formula  symmetry  case  theory  remark  result  observed
Mg3CdHg2Te6  C2/m  -  PBEsol  without LO-TO splitting  ω_max(Γ) 230 cm⁻¹  -
CaWO4  P2/c  -  evGW0@PBEsol  -  calculated minimum direct band gap 5.954 eV  -
Cu2ZnGeTe4  I-4  +0.5% biaxial strain in the (110) plane  PET-OMat-S (machine-learned potential)  -  softest optical mode frequency at q = 0 (negative if unstable) 53.18 cm⁻¹  -
PdPt2Sb2  R-3m  -  PBEsol+DMFT  -  highest long-lived on-site d-electron moment in the paramagnetic (PM) phase 0.000 Bohr magnetons; maximum instantaneous local moment of a d shell 0.709 Bohr magnetons; ratio of the quasiparticle effective mass to the band mass 1.007  -
MgGa2SiN4  I-42m  -  LC-ωPBE  -  calculated VBM–CBM gap 9.71 eV  -
ordered Sn0.125Ge0.125Si0.75  P3m1  -  r2SCAN  -  ΔEf 0.10 eV/atom  -
RbNaS  P4/nmm  -1% uniaxial strain along [001]  PET-MAD-S 1.6 (machine-learned potential)  -  V/N 27.5 A^3/atom  unstrained RbNaS (P4/nmm): volume 27.78 Å³/atom (diffraction)
HfTaNbIr  F-43m  -  r2SCAN  -  softest optical mode frequency at q = 0 (negative if unstable) 142.0 cm⁻¹  -